{"compound": "MgZn3O4", "space_group": "P-4m2", "system": "+4.5% uniaxial strain along [110], other dimensions held", "method": "PBE0+D3(BJ)", "calculated smallest direct gap [eV]": 3.481, "experiment": "MgZn3O4 (alloy, P63mc): band gap = 3.83 eV (film, optical absorption)"}